DFT results

Ca2HfSnO6 (#225), lattice parameters set to Sr2HfSnO6 values
functional: r²SCAN
calculated smallest valence-to-conduction band gap at the same k-point: 4.312 eV

InGa5P3As3 (Cm), -2.25% biaxial strain in the (001) plane
functional: HSE06@PBE
calculated smallest valence-to-conduction band gap at the same k-point: 1.482 eV

La2ScAlO6 (P4/mmm), at 8 GPa
functional: B3LYP
calculated smallest valence-to-conduction band gap at the same k-point: 4.865 eV

CuAu-ordered Ga2PAs (P-4m2), +1% uniaxial strain along [001]
functional: GW (G0W0@PBE)
calculated smallest valence-to-conduction band gap at the same k-point: 1.613 eV
expt.: GaP0.5As0.5 (alloy, F-43m): smallest direct gap 2.04 eV (polycrystal, 1e+17 carriers per cm³, 300 K, electroreflectance)

Cd2MgS2Se (P3m1)
functional: MS2
calculated smallest valence-to-conduction band gap at the same k-point: 1.388 eV

potassium sulfide (#225)
functional: HSE06
calculated smallest valence-to-conduction band gap at the same k-point: 3.784 eV

ordered Cd0.5Zn0.5Se0.5Te0.5 (#25), (001)-plane biaxial strain: +1%
functional: rev-vdW-DF2
calculated smallest valence-to-conduction band gap at the same k-point: 0.385 eV

ScTeCl, free-standing 2D crystal
functional: r²SCAN
calculated smallest valence-to-conduction band gap at the same k-point: 2.417 eV

wurtzite indium antimonide (#186), (0001)-plane biaxial strain: -0.8%
functional: PBEsol0
calculated smallest valence-to-conduction band gap at the same k-point: 0.623 eV
expt.: unstrained InSb (cubic, F-43m): band gap 0.18 eV (300 K)

GeSiN2O (#9), +3% (001) biaxial strain, out-of-plane dimension fixed
functional: PBE0@PBE
calculated smallest valence-to-conduction band gap at the same k-point: 5.327 eV

zinc blende mercuric oxide
functional: PBE0
remark: doubtful: the k-mesh, or the interpolation on it, may be too coarse
calculated smallest valence-to-conduction band gap at the same k-point: 0.520 eV

ZrSnS4, free-standing 2D crystal
functional: HSE06
calculated smallest valence-to-conduction band gap at the same k-point: 1.855 eV

Cu2GaAlO4 (C2/m)
functional: GW (G0W0@PBE)
calculated smallest valence-to-conduction band gap at the same k-point: 2.721 eV

ordered Mo0.75W0.25S2 (#44), +1.5% uniaxial deformation along [100], cell otherwise fixed
functional: GFN1-xTB (tight binding)
remark: doubtful: it relaxed to a cell whose proportions differ from the given one's by over 8%
calculated smallest valence-to-conduction band gap at the same k-point: 1.159 eV

molybdenum trioxide, free-standing 2D crystal
functional: PBE
calculated smallest valence-to-conduction band gap at the same k-point: 2.776 eV

K6NbAsSe8 (#146)
functional: r²SCAN
calculated smallest valence-to-conduction band gap at the same k-point: 1.770 eV

rutile germanium dioxide, rutile-type starting structure
functional: PBE
calculated smallest valence-to-conduction band gap at the same k-point: 1.650 eV
expt.: band gap 4.68 eV (rutile, 10 K, optical absorption)

AgInAsI (#160), -4.5% (11-20) biaxial strain, out-of-plane dimension fixed
functional: LDA
calculated smallest valence-to-conduction band gap at the same k-point: 0.204 eV

Sb2GaP2As (#8)
functional: PBE
calculated smallest valence-to-conduction band gap at the same k-point: 0.585 eV

cadmium telluride (#180)
functional: GW (G0W0@PBE)
remark: doubtful: the step to a band edge, which was taken from another method's bands, may not hold here
calculated smallest valence-to-conduction band gap at the same k-point: 0.724 eV
expt.: CdTe (zinc blende, F-43m): band gap 1.5 eV

Sc2ZrN2S2 (P-6m2), on the lattice of In2ZrN2S2
functional: HSEsol
calculated smallest valence-to-conduction band gap at the same k-point: 1.791 eV

hafnium silicate (#109), P = 15 GPa
functional: r²SCAN
calculated smallest valence-to-conduction band gap at the same k-point: 4.032 eV

TiSi2C3 (#156)
functional: LDA
calculated smallest valence-to-conduction band gap at the same k-point: 0.599 eV

Y2InGaO6 (P-6m2)
functional: PBE0@PBE
calculated smallest valence-to-conduction band gap at the same k-point: 4.971 eV

HgCd2SeTe2 (#119)
functional: HSE03
calculated smallest valence-to-conduction band gap at the same k-point: 0.489 eV

alpha-cesium lead iodide
functional: WC
calculated smallest valence-to-conduction band gap at the same k-point: 1.201 eV

In5ScN6 (P31m)
functional: r²SCAN
calculated smallest valence-to-conduction band gap at the same k-point: 0.992 eV

PbHgSe2 (#115)
functional: PBE0
calculated smallest valence-to-conduction band gap at the same k-point: 1.980 eV

GaY2N3 (#156)
functional: PBE
calculated smallest valence-to-conduction band gap at the same k-point: 1.579 eV

RbAu3PI (#156), [11-20], [0001] shear strain component = +4.5%
functional: PBEsol
remark: doubtful: the gap is so narrow that the bands may be crossed or inverted
calculated smallest valence-to-conduction band gap at the same k-point: 0.465 eV

Ba2ZrPbO6 (I4/m)
functional: r²SCAN
calculated smallest valence-to-conduction band gap at the same k-point: 2.490 eV

Li6MgO4 (#186)
functional: HSE06
calculated smallest valence-to-conduction band gap at the same k-point: 5.918 eV